* Ru3Ir3Nb2 (P-3m1): DFT (PBEsol) C33 582.6 GPa, C44 159.8 GPa, Poisson's ratio from the Hill-averaged bulk and shear moduli 0.282, isotropic aggregate VP 5.902 km/s, polycrystalline shear wave velocity 3.250 km/s, Debye temperature ΘD from the average sound velocity 442.7 K
* WC-type VC: r2SCAN meta-GGA volume per atom 9.3 Å³/atom [lab value: VC (Fm-3m): volume = 9.14 Å³/atom (diffraction)]
* Pt5GeP (P4/mmm), fixed Pt5SnP cell: WC near-Fermi-level density of states (DOS, window half-width ≈ 0.2 eV) 0.458 states/eV per atom
* In6NiCoPd4 (I4/mmm): SevenNet-0 (machine-learned potential) (remark: without LO-TO splitting) top zone-centre optical mode 169 cm^-1
* hexagonal GeO2, [0001] axis strained uniaxially by -1%: DFT-LDA computed smallest direct gap 3.578 eV [lab value: unstrained GeO2 (hexagonal, quartz type, P3121): band gap = 6.6 eV]
* Sn2Hf3 (P4/mbm): optB88-vdW C33 148.3 GPa, C44 70.76 GPa, Poisson's ratio from the Hill-averaged bulk and shear moduli 0.280, isotropic aggregate VP 4.011 km/s, polycrystalline shear wave velocity 2.219 km/s, Debye temperature ΘD from the average sound velocity 260.0 K
* Zn2HgMgO4 (I-42m): DFT (PBEsol) density 6.690 g/cm3, mean nearest-neighbour distance 2.006 Å, a-axis length 4.708 Å, length of lattice vector c 9.401 Å, mean Hg-site bond distance (CN = 4) 2.245 Å
* WNb2Ge2Si4 (C2/m): PET-MAD-S 1.6 (machine-learned potential) volume per atom 14.7 Å³/atom
* W7Co6 (R-3m), -2.4% biaxial strain in the (10-10) plane: HSE06 hybrid DFT computed band gap Eg 0.00 eV
* Si2BGe (C2/m): HSE06 hybrid DFT Fermi-surface average of vF 9.704 10⁵ m/s
* Ca3GeO (Imma): HSE06 hybrid DFT volume per atom 21.0 Å³/atom [lab value: Ca3GeO (Pm-3m): volume = 21.14 Å³/atom (diffraction)]
* Pb2Zn2SSe2Te (Amm2): MACE-MPA-0 (machine-learned potential) volume per atom 31.1 Å³/atom
* Ta3TiO8 (I-42m): r2SCAN+D3(BJ)-ATM magnetic moment per atom 0.25 Bohr magnetons per atom
* CrAs2 (Pnnm): rSCAN (remark: not the ground state; doubtful: it includes the strain energy of another functional's geometry) E_form -0.23 eV atom⁻¹
* GaLuO3 (Pm-3m): MACE-MPA-0 (machine-learned potential) volume per atom 11.0 Å³/atom
* KC2N2I (C2/m), [010] axis strained uniaxially by -1%: HSE06 hybrid DFT volume per atom 26.8 Å³/atom
* Ga2ZnRh4Mg (P4/mmm), P4/mmm site ordering, fraction of unlike pairs = 33%: DFT (PBEsol) computed band gap Eg 0.00 eV
* RuAl2 (Fddd), +2% biaxial strain in the (001) plane: optB86b-vdW computed band gap Eg 0.20 eV [lab value: unstrained RuAl2 (Fddd): band gap = 0.3 eV (polycrystal, 95% dense, Arrhenius fit of resistivity above 500 K)]
* MoZrSnSe6 (P3m1): rVV10 E_form -0.59 eV atom⁻¹
* Pt3Pd2Co4Fe (Pmm2): r2SCAN meta-GGA near-Fermi-level density of states (DOS, window half-width ≈ 0.2 eV) 0.697 states/eV per atom, spin polarisation near the Fermi level -55.69 %, largest on-site spin moment 3.234 μB
* PtPdHf10 (C2/m): r2SCAN+SOC near-Fermi-level density of states (DOS, window half-width ≈ 0.4 eV) 1.059 states/eV per atom
* Cd6STe5 (P3m1): PET-MAD-S 1.6 (machine-learned potential) C44 7.80 GPa, Poisson's ratio from the Hill-averaged bulk and shear moduli 0.387, isotropic aggregate VP 3.070 km/s, polycrystalline shear wave velocity 1.321 km/s, Debye temperature ΘD from the average sound velocity 137.9 K
* Pt2CuAl4 (I4/mmm), on the lattice of Co2CuAl4: r2SCAN meta-GGA near-Fermi-level density of states (DOS, window half-width ≈ 0.2 eV) 0.295 states/eV per atom, G_Hill 84.92 GPa, Young's modulus E in the Hill approximation 226.1 GPa, C13 186.4 GPa, C33 284.2 GPa, C44 114.5 GPa
* GaTlF6 (R-3): G0W0+BSE EB of the lowest-lying direct exciton 1.062 eV, excitation energy of the lowest-lying bright excitonic state 6.027 eV, RI at 589 nm (incl. excitons) 1.559